Simulation summary

Compound	Symmetry	System	Functional	Result	measured
PZT 50/50	Amm2	uniaxial strain ε = -2% along [100]	PBEsol	lattice parameter along the a axis 3.936 Å; length of lattice vector b 8.007 Å; c-axis length 8.546 Å; crystal density 8.009 g/cm^3; mean NN distance 2.030 Å; shortest Pb–neighbor distance in the first coordination shell 2.449 Å	-
TiPbLi2O4	I-4m2	at 6 GPa	PBE	lattice parameter along the a axis 4.084 Å; c-axis length 11.58 Å; crystal density 5.726 g/cm^3; mean NN distance 2.058 Å; shortest Ti–neighbor distance in the first coordination shell 1.942 Å; maximum distance from Ti to its first-shell neighbors 2.043 Å	-
GaIn4P2Sb3	R3m	-	PBE	lattice parameter along the a axis 4.441 Å; c-axis length 54.48 Å; crystal density 5.119 g/cm^3; mean NN distance 2.654 Å; shortest Ga–neighbor distance in the first coordination shell 2.389 Å; maximum distance from Ga to its first-shell neighbors 2.389 Å	-
Ni3FeLi4O8	R-3m	-	PBE+U	lattice parameter along the a axis 5.835 Å; c-axis length 14.47 Å	-
alpha-germanium monoselenide	-	-	rev-vdW-DF2	lattice parameter along the a axis 11.07 Å; length of lattice vector b 3.898 Å; c-axis length 4.372 Å; crystal density 5.335 g/cm^3; mean NN distance 2.584 Å	a = 10.82, c = 4.403 Å (orthorhombic black-phosphorus-like, Pnma setting, X-ray diffraction, on the paper's own axes), density = 5.6 g/cm³ (orthorhombic, 298 K)
TiHfSrBaO6	Pmm2	-	PBE	lattice parameter along the a axis 5.733 Å; length of lattice vector b 5.737 Å; c-axis length 4.160 Å; crystal density 6.641 g/cm^3; mean NN distance 2.128 Å	-
Ag5As	R32	-	PBEsol	lattice parameter along the a axis 5.033 Å; c-axis length 13.91 Å; crystal density 10.03 g/cm^3; mean NN distance 2.855 Å; shortest As–neighbor distance in the first coordination shell 2.862 Å; maximum distance from As to its first-shell neighbors 2.906 Å	-
TiSi3C4	P3m1	-4.5% uniaxial strain along [11-20]	LDA	lattice parameter along the a axis 3.108 Å; c-axis length 10.33 Å; crystal density 3.562 g/cm^3; mean NN distance 1.869 Å; shortest C–neighbor distance in the first coordination shell 1.855 Å; maximum distance from C to its first-shell neighbors 2.059 Å	-